Experiment gives SrZrO3 (Pnma) a volume of 13.79 Å³/atom (diffraction). SG4 predicts that SrZrO3 in R3c, No. 161 has an average volume per atom of 13.8 A^3/atom.